Simulation summary

fluorite-type SrCl2 | HSE06 | lattice parameter along the a axis 7.007 Å [experiment: a = 7 Å (cubic)]
rock-salt TmAs [Fm-3m] | r2SCAN+D4 | lattice parameter along the a axis 5.700 Å [experiment: a = 5.711 Å (diffraction)]
MgEu9B20O41S2 [P6_3/m] | r2SCANh | lattice parameter along the a axis 8.252 Å | c lattice constant 24.975 Å
PtHg2 [P4/mmm] | HSE06+D3 | lattice parameter along the a axis 4.661 Å | c lattice constant 2.938 Å [experiment: a = 4.687, c = 2.913 Å (diffraction)]